With r2SCAN, we obtain for Si substituting for Al (site 1 of 3) in ScAlN2 (P2/m) (1 in 8) a computed widest gap near the Fermi level of 1.414 eV and a computed gap between filled and empty levels of 0.000 eV.
With PBE0, we obtain for N substituting for P (next to 1 Al and 3 Ga) in Ga4AlP2Sb3 (Cm) (1 in 6) (remark: doubtful) a computed widest gap near the Fermi level of 0.554 eV and a computed gap between filled and empty levels of 0.554 eV.
Calculations on Hg substituting for Zn (site 1 of 3) in MgCd2Zn3S6 (Cm) (1 in 9) with HSE06 yield a computed widest gap near the Fermi level of 2.733 eV and a computed gap between filled and empty levels of 2.733 eV.
Calculations on a rhenium dopant on a silicon site (Re_Si) in wurtzite silicon carbide (1 in every 36 substituted) with HSE06 (remark: doubtful) yield a computed widest gap near the Fermi level of 0.828 eV. In experiments on undoped SiC (2H, P63mc), the band gap is 3.3 eV.
Calculations on a copper dopant on a molybdenum site (Cu_Mo) in wolframite-type nickel molybdate (1 in every 4 substituted) with HSE06 (remark: not the ground state) yield a computed widest gap near the Fermi level of 0.656 eV, a computed gap between filled and empty levels of 0.656 eV, a net spin moment of the cell of 5 μB and a largest spin moment on one atom of 1.212 μB. As measured, undoped NiMoO4 (P2/c) has a band gap of 1.7 eV (polycrystal, 295 K, optical reflectance edge).
Calculations on a calcium dopant on a magnesium site (Ca_Mg) in tetragonal HfMgN2 (I4_1/amd, #141) (doped with 25% calcium) with r2SCANh yield a computed widest gap near the Fermi level of 1.587 eV and a computed gap between filled and empty levels of 1.587 eV.
Calculations on monoclinic Mg2C3 (magnesium sesquicarbide) (C2/m, #12) with SCAN+rVV10 yield a computed widest gap near the Fermi level of 1.895 eV and a computed gap between filled and empty levels of 1.895 eV.
With HSE06, we obtain for triclinic Ba2Cl2NiO10Te4 (P-1, #2) a computed widest gap near the Fermi level of 4.438 eV, a computed gap between filled and empty levels of 4.438 eV and a largest spin moment on one atom of 1.721 μB.
With HSE06, we obtain for a tellurium dopant on a sulfur site (Te_S) (site 2 of 3) in monoclinic Cd6Pb2S3Se5 (Cm, #8) (1 in every 6 substituted) a computed widest gap near the Fermi level of 0.963 eV and a computed gap between filled and empty levels of 0.963 eV.
With DD-PBE0, we obtain for Sc substituting for Ba in Ba2InTaO6 (Fm-3m) (1 in 8) a computed widest gap near the Fermi level of 4.445 eV, a computed gap between filled and empty levels of 1.614 eV, a net spin moment of the cell of 1 μB and a largest spin moment on one atom of 0.433 μB.
Calculations on triclinic Re2S3Te (P-1, #2) with rVV10 yield a computed widest gap near the Fermi level of 0.880 eV and a computed gap between filled and empty levels of 0.880 eV.
Calculations on neutral gallium on the selenium site (Ga_Se) (site 1 of 3) in rhombohedral Ga3InSSe3 (R3m, #160) (supercell size: 32 atoms) with HSE06+D3(BJ) yield a computed widest gap near the Fermi level of 0.412 eV and a computed gap between filled and empty levels of 0.000 eV.